Neutral phosphorus on the arsenic site (P_As) (next to 1 Al and 3 In) in ordered In0.6Al0.4P0.2As0.8 [Cm] (30 atoms per supercell, pure elements as reference) was studied in WC (remark: doubtful: it includes the strain energy of another functional's geometry), where its formation energy E_f equals -0.17 eV.
Within PBEsol, L12 Cu3Au [Pm-3m] is found to have a DOS near EF (about ±0.4 eV) of 0.295 states/eV per atom.
A neutral Ag vacancy in chalcopyrite AgGaS2 [I-42d] (32-atom cell) was studied in LDA, where its calculated largest gap near EF equals 0.995 eV and its calculated energy of the lowest unoccupied state relative to the highest occupied state equals 0.000 eV. When undoped AgGaS2 (I-42d) is measured, the band gap is 2.67 eV (powder, UV-visible diffuse reflectance).
SrZrAg2Ga2 [Imm2] was studied in r²SCAN, where its DOS near EF (about ±0.2 eV) equals 0.631 states/eV per atom.
A scandium-for-zirconium substitution (Sc_Zr) (4-fold site) in Zr3GeO8 [I-42m] (sublattice concentration 1/6) was studied in r²SCAN, where its cell spin magnetic moment equals 0.999 Bohr magnetons and its highest spin moment of any atom equals 0.113 Bohr magnetons.
Within r²SCAN, CuPt-ordered InAs0.5Sb0.5(11-20) (6.7 Å thick) is found to have an electron affinity of 4.41 eV.
Ga2AlNP2(1 0 0) [Imm2] (5.4 Å thick) was studied in HSE06@PBE, where its calculated bandgap equals 0.96 eV.
Y2Sc2InN5 [C2/m] was studied in PET-OMat-S (machine-learned potential), where its wavenumber of the lowest-lying optical phonon at the Brillouin zone centre (negative if imaginary) equals 113.6 cm⁻¹.
Within HSE06@PBE, a 2D slab of MgGeSi2O6 [R3] (1-layer) is found to have a calculated minimum direct band gap of 4.717 eV.
Within rev-vdW-DF2, HfZrTiSe6 [R3] is found to have an average volume per atom of 24.3 Å³ per atom.
hcp Ag [P6_3/mmc] was studied in SCC-DFTB (tight binding), where its DOS near EF (about ±0.2 eV) equals 0.342 states/eV per atom and its mean Fermi velocity ⟨vF⟩ equals 11.48 10⁵ m/s.
calcite-type InBO3 [R-3c] was studied in PW91, where its calculated largest gap near EF equals 2.659 eV and its calculated energy of the lowest unoccupied state relative to the highest occupied state equals 2.659 eV. Experimentally, it has a band gap of 5.3 eV (calcite type, powder).